Formula & Space group & Theory & Remark & Bulk modulus B$_0$ [GPa] & measured \\
\hline
Re2C & P63/mmc & PBE0 & - & 452 & bulk modulus 375 GPa (single crystal, single-crystal XRD under compression) \\
C49 ZrSi$_2$ & - & B3LYP & - & 121 & - \\
rhombohedral B$_4$C & - & optB86b-vdW & - & 227 & bulk modulus 253.7 GPa (298 K) \\
rutile GeO$_2$ & P4$_2$/mnm, tetragonal & B3LYP & - & 229 & bulk modulus 258 GPa (rutile, K' assumed 7) \\
C15 ZrMo$_2$ & - & PBEsol, Reuss's bound at 300 K, on the crystal relaxed again in that & - & 199 & bulk modulus 200.4 GPa (longitudinal and transverse sound velocities) \\
FeGe(OH)6 & P1 & r2SCAN+rVV10 & - & 91 & FeGe(OH)6 (tetragonal stottite, P42/n): bulk modulus 78.4 GPa (single crystal, 300 K, high-pressure single-crystal X-ray diffraction) \\
Ca2N & R-3m & r2SCANh, Reuss's bound, as under hydrostatic pressure & - & 34 & bulk modulus 48.9 GPa (powder, synchrotron XRD in a diamond anvil cell without pressure medium) \\
LuNi2B2C & I4/mmm & HSE06+D3 & - & 214 & - \\
C15 TaV$_2$ & Fd$\bar{3}$m, cubic & PET-OMat, Reuss's bound at 300 K, on a structure that the potential relaxed and DFT didn't & - & 181 & bulk modulus 194 GPa (resonant ultrasound spectroscopy) \\
gray As & R-3m & optB86b-vdW, Reuss's bound, as under hydrostatic pressure & - & 41 & bulk modulus 59 GPa \\
α-Sr$_3$(PO$_4$)$_2$ & R$\bar{3}$m, rhombohedral & PET-OMat, Reuss's bound at 300 K, on a structure that the potential relaxed and DFT didn't & - & 74 & bulk modulus 89.5 GPa (powder, room-temperature synchrotron XRD in multianvil press to 20 GPa) \\
bcc Ba & - & PBE0 & - & 9 & bulk modulus 9.6 GPa (bcc) \\
cubic CsPbCl$_3$ & Pm$\bar{3}$m, cubic & hybrid DFT (HSE06) & - & 23 & bulk modulus 20.5 GPa (cubic perovskite, 323 K, adiabatic, from single-crystal constants, pulse ultrasonic elastic constants) \\
PrAlO3 & R-3c & DFT (PBE) & - & 184 & - \\
Ca$_4$LaO(BO$_3$)$_3$ & Cm, monoclinic & r2SCAN+D3 & - & 105 & - \\
zinc-blende ZnSe & F$\bar{4}$3m, cubic & LAK & - & 62 & bulk modulus 62.4 GPa (zincblende) \\
scheelite-type BaWO$_4$ & - & r2SCAN+D4 & - & 66 & bulk modulus 52 GPa (scheelite, 300 K, powder x-ray diffraction under pressure) \\
cubic BaF$_2$ & Fm$\bar{3}$m, cubic & DFT (r2SCAN) & - & 61 & bulk modulus 57 GPa (cubic, 293 K, polycrystal average from single-crystal data) \\
rhombohedral LiNbO$_3$ & R3c, rhombohedral & r2SCAN+D3 & - & 122 & bulk modulus 114.9 GPa (trigonal, single crystal, 293 K, Hill average of single-crystal constants, adiabatic, resonance) \\
α-MoSi2 & I4/mmm & hybrid DFT (HSE06) & - & 230 & bulk modulus 193.5 GPa (tetragonal, about 96% dense, 6.041 g/cc) \\
fcc Au & - & r2SCAN, Reuss's bound at 300 K & - & 139 & bulk modulus 166 GPa (approximate) \\
alpha-GaAsO$_4$ & - & LAK & - & 39 & - \\
orthorhombic CaZrO$_3$ & - & optB86b-vdW & - & 158 & bulk modulus 154 GPa \\
tetragonal zircon BiVO$_4$ & - & MS2 & - & 122 & BiVO4 (C2/c): bulk modulus 150 GPa \\
LaRu$_4$P$_{12}$ & Im$\bar{3}$, cubic & RPBE & - & 155 & bulk modulus 172 GPa (filled skutterudite) \\
L12 ScAl$_3$ & Pm$\bar{3}$m, cubic & vdW-DF3-opt2 & - & 89 & bulk modulus 91.5 GPa (L12 ordered cubic, 298 K) \\
Al & Fm$\bar{3}$m, cubic & hybrid DFT (HSE06) & - & 84 & bulk modulus 75 GPa (pure, soft) \\
calcite-type MnCO3 & - & HSE06+D3 & D3 may have made this false & 115 & bulk modulus 114 GPa (rhodochrosite) \\
NH$_4$Cl phase III & - & r2SCANh & - & 26 & NH4Cl (solid, Pm-3m): bulk modulus 19.1 GPa (single crystal, 298 K, from single-crystal elastic constants, cubic) \\
Bi2Ga4O9 & Pbam & PBE+D3 & - & 91 & bulk modulus 102 GPa (synchrotron powder XRD in diamond anvil cell) \\
K2Zn(CN)4 & Fd-3m & BLYP & - & 15 & - \\
TlSe-type TlInSe$_2$ & - & DFT (r2SCAN) & - & 27 & - \\